Calculated properties

- PdSe2 (Pa-3): rev-vdW-DF2 volume 20.1 Å³ per atom; vs expt.: PdSe2 (Pbca): volume = 21.20 Å³/atom (diffraction)
- γ-Ca2SiO4 (Pnma), -2% biaxial strain in the (100) plane: PET-OMat-S (machine-learned potential) volume 13.9 Å³ per atom; vs expt.: unstrained Ca2SiO4 (Pnma): volume = 13.72 Å³/atom (diffraction)